Calculated properties

[DFT (LDA)] Ga2Se3S2 (Cm): average volume per atom = 22.0 Å^3/atom
[MACE-MPA-0 (machine-learned potential)] KZn4As3 (P4/mmm): average volume per atom = 22.7 Å^3/atom
[DFT-PBEsol] HfNiGe2 (Pmn21), +1.5% biaxial strain in the (100) plane: average volume per atom = 15.9 Å^3/atom
[DFT-PBEsol] ordered Mg0.5Cd0.5S (P3m1): average volume per atom = 23.7 Å^3/atom
[DFT-PBEsol] MgBe3S3Se (Pmm2): average volume per atom = 16.7 Å^3/atom
[DFT-r2SCAN] ScZnGa (P-62m): average volume per atom = 17.3 Å^3/atom
[r2SCAN+D3(BJ)] Zr4S5Se2Te (P3m1), at 6 GPa: average volume per atom = 21.5 Å^3/atom
[non-SCC DFTB (tight binding)] silicon dioxide (P212121), -1% biaxial strain in the (001) plane: average volume per atom = 13.3 Å^3/atom; vs experiment: unstrained SiO2 (P212121): volume 15.57 Å³/atom (diffraction)
[DFT-PBEsol] Ga3Al4N3As4 (Imm2): average volume per atom = 16.9 Å^3/atom
[TM] CdAlH5 (Immm): average volume per atom = 10.3 Å^3/atom
[PET-OMAD-S (machine-learned potential)] V3C (Cmcm): average volume per atom = 10.5 Å^3/atom
[rev-vdW-DF2] SrScIr2Ga2 (P-3m1): average volume per atom = 20.1 Å^3/atom